DFT results

With r2SCAN meta-GGA, we obtain for ceria (CeO2) in #225 (remark: without LO-TO splitting) a highest optical phonon frequency at Γ of 436 1/cm. Experimentally, CeO2 (Fm-3m) has a highest zone-centre phonon of 464 cm⁻¹ (cubic fluorite, ceramic, 300 K, Raman scattering).
Calculations on cubic MoCu2 in #227 (in the MoNi2 lattice) with HSEsol+SOC yield a calculated band gap E_g of 0.00 eV.